Simulation summary

compound  symmetry  case  functional  remark  enthalpy of formation [eV per atom]  experimental value
Ge11Si2Sn  R3m  -  PET-OMat-S (machine-learned potential)  -  0.03  -
AsGaInSb  Cm  -  DFT (r2SCAN)  -  -0.28  -
Ge4HfTi6Zr  Amm2  -  MS-B86bl  doubtful: it includes the strain energy of another functional's geometry  -0.67  -
strontium lanthanum aluminate  I4mm  -  RPA@r2SCAN  -  -3.48  -
NbO  P4/nmm  -  RPA@r2SCAN  -  -1.85  NbO (Pm-3m): formation enthalpy -2.175 eV/atom (298 K, Kubaschewski thermochemical tables)
GaPdV6  Pm-3  -  MACE-MPA-0 (machine-learned potential)  -  -0.17  -
CuHfSi2  P4/nmm  -  MS0  -  -0.35  -
As3BaW  C2/m  -  DFT-PBEsol  -  -0.24  -
S3Se3Sn2Zr  R3  -  rev-vdW-DF2  -  -0.73  -
PbGeS2  P4/mmm  -  DFT-PBEsol  -  -0.32  -
In2O5Sr3Te  P4/mmm  -  SevenNet-l3i5 (machine-learned potential)  -  -2.01  -
Sr2AlTaO6  P4/mmm  started as P4/mmm (form 1)  DFT-PBEsol  -  -3.10  -